How well do first-principles methods describe zircon-type NdCrO4?

Lattice constant c. Calculations give 6.304 Å with PBEsol. Measurements give 6.402 Å (diffraction).

Lattice constant a. Calculations give 7.246 Å with PBEsol. In the lab it is 7.266 Å (diffraction), 7.311 Å (powder, X-ray Rietveld refinement) and 7.305 Å (diffraction).

Volume. Calculations give 14.68 Å³/atom with PBE, 14.34 Å³/atom with r²SCAN+U, 13.79 Å³/atom with PBEsol, 14.27 Å³/atom with HSE06, 14.9 Å³/atom with MACE-MPA-0 (machine-learned potential), 14.33 Å³/atom with r²SCAN and 14.27 Å³/atom with PBE0. Measurements give 14.22 Å³/atom (diffraction), 13.99 Å³/atom (diffraction) and 14.26 Å³/atom (diffraction).